Computed values

r2SCAN predicts that the thorium ruthenium phosphide ThRuP in Pnma, no. 62 has a calculated band gap of 0.00 eV. r2SCAN gives BaSbO2Br in Cmcm, no. 63 a calculated band gap of 3.19 eV. an optimally tuned hybrid with spin-orbit coupling gives KAgI2 in Cmc21 a calculated band gap of 4.54 eV. HSE06 predicts that LaRa2I2Br5 in P2_1/m, no. 11 has a calculated band gap of 4.29 eV. r²SCAN+rVV10 predicts that molybdenum sulfoselenide (MoSeS) in Cm, no. 8 has a calculated band gap of 0.96 eV. When MoSeS (P3m1) is measured, the optical gap is 1.78 eV (film, 1 layer, 0 K, photoluminescence of the neutral exciton). HSE06 predicts that RbAsO2 in Pbcm has a calculated band gap of 5.13 eV. r2SCAN gives the palladium mercury lead selenide Pd3HgPbSe2 in R-3m, no. 166 a calculated band gap of 0.00 eV. HSE06+D3 predicts that SiICl in P2_1/m, no. 11 has a calculated band gap of 1.96 eV. HSE06 gives silver monoiodide (AgI) in P3m1, no. 156 a calculated band gap of 2.22 eV. Experimentally, AgI (phase not stated) has a band gap of 2.8 eV (298 K). HSE06 gives the sodium yttrium chloride NaYCl4 in P2/c, no. 13 a calculated band gap of 6.04 eV. r2SCAN gives Nb4CoGe3 in I4/mcm a calculated band gap of 0.00 eV. HSE06 gives PaTlOCl4 in C2/m, no. 12 a calculated band gap of 4.00 eV.